Simulation summary

hybrid DFT (HSE06) run on Y₂GeI₂ [R-3m] finished: computed lowest direct bandgap = 1.03 eV
r2SCAN+rVV10 run on KNb(BO₃)₂ [R-3] finished: computed lowest direct bandgap = 3.21 eV
hybrid DFT (HSE06) run on Na₂ZnF₄ [Pbca] finished: computed lowest direct bandgap = 6.81 eV
hybrid DFT (HSE06) run on NdPS [Pnma] (remark: 4f levels left out) finished: computed lowest direct bandgap = 1.21 eV
hybrid DFT (HSE06) run on NaLuTe2 [R-3m] finished: computed lowest direct bandgap = 3.24 eV
hybrid DFT (HSE06) run on wurtzite BeTe [P63mc] finished: computed lowest direct bandgap = 3.53 eV, computed SOC-corrected band gap = 2.59 eV [lab value: BeTe (F-43m): band gap 2.8 eV; BeTe (zinc blende, F-43m): smallest direct gap 4.1 eV (300 K, optical reflection)]
hybrid DFT (HSE06) run on glaserite K₁.₅Na₀.₅SO₄ finished: computed lowest direct bandgap = 7.57 eV
hybrid DFT (HSE06) run on cubic BaZrO3 [Pm-3m] finished: computed lowest direct bandgap = 4.98 eV [lab value: smallest direct gap 5.3 eV (cubic perovskite, Gamma-Gamma)]
HSE06+D3 run on CaSnI₄ [C2/m] finished: computed lowest direct bandgap = 2.83 eV, mass density = 4.79 g/cm³, formation energy ΔEcp relative to the most competing phases = 2 meV atom⁻¹
hybrid DFT (HSE06) run on ordered Ga₁.₅Al₀.₅O₃ [Cm] finished: computed lowest direct bandgap = 4.61 eV, computed SOC-corrected band gap = 4.56 eV [lab value: Ga1.5Al0.5O3 (alloy, monoclinic beta, C2/m): band gap 5.15 eV (film, XPS energy loss onset)]
vdW-DF-cx run on TiS₃ (titanium trisulphide) [P2₁/m] finished: computed lowest direct bandgap = 0.26 eV [lab value: band gap 1.3 eV]
r2SCAN+rVV10 run on orthorhombic potassium magnesium trichloride finished: computed lowest direct bandgap = 5.91 eV
hybrid DFT (HSE06) run on CaCN2 [R-3m] finished: computed lowest direct bandgap = 5.59 eV, mass density = 2.28 g/cm³, formation energy ΔEcp relative to the most competing phases = -430 meV atom⁻¹ [lab value: density 2.29 g/cm³ (given as specific gravity)]
hybrid DFT (HSE06) run on ZrNF (zirconium nitride fluoride) [P2₁/m] finished: computed lowest direct bandgap = 3.14 eV
r2SCAN+rVV10 run on TlPO₃ (thallium(I) metaphosphate) [C222₁] finished: computed lowest direct bandgap = 4.61 eV
hybrid DFT (HSE06) run on CsAlO₂ (caesium aluminate) [Fd-3m] finished: computed lowest direct bandgap = 6.15 eV
hybrid DFT (HSE06) run on Pb₂OF₂ [P4₂/nmc] finished: computed lowest direct bandgap = 4.09 eV
hybrid DFT (HSE06) run on PbFCl-type lanthanum sulfofluoride finished: computed lowest direct bandgap = 2.39 eV [lab value: band gap 2.71 eV (powder, diffuse reflectance)]
hybrid DFT (HSE06) run on Fe5S12 [C2/m] finished: computed lowest direct bandgap = 0.63 eV
hybrid DFT (HSE06) run on Ra₂Sc₂O₅ [Ima2] finished: computed lowest direct bandgap = 3.60 eV
hybrid DFT (HSE06) run on TmRhS3 [R-3] (remark: 4f levels left out) finished: computed lowest direct bandgap = 1.78 eV
hybrid DFT (HSE06) run on K₂TiTeO₆ [Fm-3m] finished: computed lowest direct bandgap = 3.12 eV
hybrid DFT (HSE06) run on Ca3Sn4Se7 [R3] finished: computed lowest direct bandgap = 1.50 eV
hybrid DFT (HSE06) run on CaSnO₃ (calcium metastannate) [Pnma] finished: computed lowest direct bandgap = 4.29 eV